We ran PET-OMat-S+D3(BJ) (machine-learned potential) on ScBiO3 [P63/mmc] and found that its mean atomic volume is 15.4 Å^3/atom. As measured, ScBiO3 (C2) has a volume of 13.73 Å³/atom (diffraction).
We ran DFT (LDA) on tetragonal Ti$_4$LaCa$_2$LiO$_{12}$ [I4/mmm] (at 4 GPa) and found that its mean atomic volume is 10.9 Å^3/atom.